Simulation summary

formula; symmetry; functional; result; experiment
BaPtSi; P213; PBEsol + spin-orbit coupling; "electron–phonon coupling constant λ 0.19; relative contribution of the three lowest phonon branches to λ 15 %; superconducting transition temperature 0.00 K; anisotropic T_c 0.00 K; γ (with electron-phonon mass enhancement) 1.9 mJ/(K² mol of formula units); total DOS at the Fermi level (both spins) 0.23 per eV per atom"; -
erbium monophosphide (ErP); Fm3̄m, #225; r2SCAN; "electron–phonon coupling constant λ 0.10; relative contribution of the three lowest phonon branches to λ 12 %; superconducting critical temperature T_c in the absence of 4f moments 0.00 K; T_c (anisotropic gap, no 4f moments) 0.00 K; γ (with electron-phonon mass enhancement) 0.41 mJ/(K² mol of formula units); total DOS at the Fermi level (both spins) 0.08 per eV per atom"; -
BaIn2; Imma; r2SCAN; "electron–phonon coupling constant λ 0.18; relative contribution of the three lowest phonon branches to λ 19 %; superconducting transition temperature 0.00 K; anisotropic T_c 0.00 K; γ (with electron-phonon mass enhancement) 1.7 mJ/(K² mol of formula units); total DOS at the Fermi level (both spins) 0.20 per eV per atom"; -
LaMg₆Zn₆; Immm, #71; r2SCAN; "electron–phonon coupling constant λ 0.25; relative contribution of the three lowest phonon branches to λ 14 %; superconducting transition temperature 0.00 K; anisotropic T_c 0.00 K; γ (with electron-phonon mass enhancement) 9.9 mJ/(K² mol of formula units); total DOS at the Fermi level (both spins) 0.26 per eV per atom"; -
CaGe₃; I4/mmm, #139; r2SCAN; "electron–phonon coupling constant λ 0.98; relative contribution of the three lowest phonon branches to λ 21 %; superconducting transition temperature 7.0 K; anisotropic T_c 7.1 K; superconducting transition temperature from the McMillan formula 7.2 K; Tc (Allen-Dynes) 7.6 K"; electron–phonon coupling constant 0.72 (by McMillan's formula, McMillan formula), superconducting temperature 6.8 K (on a sample synthesised at high pressure)
ErCoSi₂; Cmcm, #63; r2SCAN; "electron–phonon coupling constant λ 0.47; relative contribution of the three lowest phonon branches to λ 22 %; superconducting critical temperature T_c in the absence of 4f moments 0.99 K; T_c (anisotropic gap, no 4f moments) 1.1 K; McMillan T_c neglecting 4f magnetic moments 1.2 K; T_c (Allen-Dynes, no 4f moments) 1.2 K"; -
Zr₃NbC₂N₂; R3̄m, #166; r2SCAN; "electron–phonon coupling constant λ 0.73; relative contribution of the three lowest phonon branches to λ 25 %; superconducting transition temperature 9.8 K; anisotropic T_c 10 K; superconducting transition temperature from the McMillan formula 11 K; Tc (Allen-Dynes) 11 K"; -
YNi₂Ge₂; I4/mmm, #139; r2SCAN; "electron–phonon coupling constant λ 0.44; relative contribution of the three lowest phonon branches to λ 50 %; superconducting transition temperature 0.46 K; anisotropic T_c 0.58 K; superconducting transition temperature from the McMillan formula 0.54 K; Tc (Allen-Dynes) 0.55 K"; -